According to r2SCAN meta-GGA, the (3 3 1) face of face-centered cubic Rh has a work function of 4.67 eV. Experiment gives Rh (fcc, Fm-3m) a work function of 4.75 eV (polycrystal).
At the r2SCAN+rVV10 level, Ba2Ni2Zn (space group R-3m) shows a calculated band gap of 0.00 eV.
According to r2SCAN+rVV10, the (1 0 3) face of ErAsTe (space group Pnma, orthorhombic) has a surface energy of 0.98 J/m2.
According to r2SCAN meta-GGA, SrNi2Si2N (space group I4/mmm, tetragonal) has a product of λ and the phonons' mean square energy of 266 meV² and a logarithmic mean energy of the phonons that couple in r2SCAN, with any correction for spin-orbit coupling of 22.9 meV.
According to r2SCAN meta-GGA, O'3-NaNiO2 (remark: the magnetic order is undecided) has a net magnetic moment of 0.25 μB/atom.
At the Boltzmann equation in PET-MAD, on a structure that the potential relaxed and DFT didn't, with Sr's mass set to 40.1 level, Sr3Ga2Ge4O14 (space group C2) (temperature: 300, mass of: Sr, mass: 40.1) shows a mean lattice thermal conductivity at 300 K by the Boltzmann equation in a learned potential, with one element's mass changed of 2.04 W/(m K), a lattice thermal conductivity in its best direction at 300 K by the Boltzmann equation in a learned potential, with one element's mass changed of 2.58 W/(m K), a lattice thermal conductivity in its worst direction at 300 K by the Boltzmann equation in a learned potential, with one element's mass changed of 1.40 W/(m K), a ratio of the best direction's lattice thermal conductivity to the worst's at 300 K by the Boltzmann equation in a learned potential, with one element's mass changed of 1.84, a mean lattice thermal conductivity with one isotope of each element at 300 K by the Boltzmann equation in a learned potential, with one element's mass changed of 2.05 W/(m K) and a mean width of the phonons, as a share of their frequency, at 300 K by the Boltzmann equation in a learned potential, with one element's mass changed of 2.76 %.
At the phonons at Γ and the response to a field (r2SCAN+rVV10) level, CuGa3P2Se2 (space group P-4m2) (temperature: 300, bands: hse06, carriers: electrons, doping: 19) shows a static permittivity, as AMSET was given it of 11.5 and a polar phonon's effective energy of 37 meV.
At the r2SCAN meta-GGA level, the (1 1 8) face of MgGaAl (space group I41/amd, tetragonal) shows a work function of 3.78 eV.
According to r2SCAN meta-GGA, MgGa2SiN4 (space group I-42m, tetragonal) has a volume of 10.9 Å³/atom.
At the revTPSS level, CoGa3 (space group P42/mnm, tetragonal) shows a volume of 15.0 Å³/atom. Experimentally, it has a volume of 15.60 Å³/atom (diffraction).
According to r2SCAN meta-GGA, Cu2InBS4 (space group I-4) has a bulk modulus of 92 GPa.
According to a fit to the RPA's screening (on r2SCAN's bands), scheelite-type YAsO4 (space group I41/a) has an inverse range of the screening of 1.48 Å⁻¹.
At the r2SCAN meta-GGA level, B1 LaAs shows a shear modulus of 44 GPa and a Young's modulus of 109 GPa.
At the r2SCAN+rVV10 level, the (1 0 0) face of CaNdAlO4 (space group I4mm, tetragonal) shows a surface energy of 1.70 J/m2.
At the r2SCAN+rVV10 level, Zn2GeS4 (space group I-42m, tetragonal) shows a volume of 20.8 Å³/atom.
At the r2SCAN meta-GGA level, Nb4CrSi3 (space group I4/mcm, tetragonal) shows a spin polarisation of the current, negative for the minority spin of 0.00 %, a lowest plasma frequency of any direction of 1.86 eV, a highest plasma frequency of any direction of 1.98 eV, a resistivity times mean free path of 33.6 10⁻¹⁶ Ω m², a resistivity times mean free path, along the best axis of 33.2 10⁻¹⁶ Ω m² and a resistivity times mean free path, along the worst axis of 34.5 10⁻¹⁶ Ω m².
At the r2SCAN meta-GGA level, HfTeO5 (space group P21/c, monoclinic) shows a bulk modulus of 131 GPa.
According to r2SCAN meta-GGA, TiPN3 (space group C2/c) has a formation energy of -1.02 eV/atom.
At the r2SCAN+rVV10 level, Ga2AlN3 (space group Imm2, orthorhombic) shows a density of 5.24 g/cm³, an energy above competing phases of 12 meV/atom and a cohesive energy of 5.04 eV/atom.
According to r2SCAN meta-GGA, Mo2AlC MAX phase (space group P63/mmc, hexagonal) has a formation energy of -0.17 eV/atom.
At the r2SCAN meta-GGA level, Tc8Co (space group I4/mmm, tetragonal) shows a shear modulus of 136 GPa and a Young's modulus of 354 GPa.
According to r2SCAN+rVV10, Sc2N (space group R-3m) has a density of 3.63 g/cm³, an energy above competing phases of 52 meV/atom, a cohesive energy of 5.87 eV/atom and a states at Fermi level of 0.74 per eV per atom.
At the HSE06+D3 level, CdZnSeS (space group R3m, rhombohedral) shows a volume of 23.2 Å³/atom.
At the r2SCAN meta-GGA level, the (105) surface of Cu6ZnFe2Sn3S12 (space group I-4) (remark: may be polar) shows a surface energy of 0.51 J/m2.
At the r2SCAN meta-GGA level, Ca4Hg3Bi (space group I4/mmm) shows a volume of 27.7 Å³/atom.
At the r2SCAN meta-GGA level, the (0 0 1) face of HfFeAl (space group Amm2, orthorhombic) shows a surface energy of 2.23 J/m2.
At the r2SCAN+rVV10 level, In2GeS (space group I-42d, tetragonal) shows a shear modulus of 23 GPa and a Young's modulus of 60 GPa.
According to r2SCAN meta-GGA, TaW5 (space group Cmmm, orthorhombic) has a bulk modulus of 300 GPa.
At the r2SCAN meta-GGA level, the (1 1 1) face of Cd2FeSbO6 (space group P21/c, monoclinic) shows a surface energy of 1.19 J/m2.
According to r2SCAN+DMFT at 600 K with a fixed double counting, HfZr2Co9 (space group R-3m, rhombohedral) (remark: with mostly assumed scattering) has a paramagnet's electronic thermal conductivity at 600 K by DMFT of 17.7 W/(m K).
At the r2SCAN meta-GGA level, Th2NiC2 (space group I4/mmm, tetragonal) shows a phonon-limited resistivity at 300 K along the best direction in r2SCAN of 21.03 μΩ cm.
At the HSE06 hybrid DFT level, Y2CuGe4O12 (space group P-1, triclinic) shows a calculated band gap of 4.29 eV.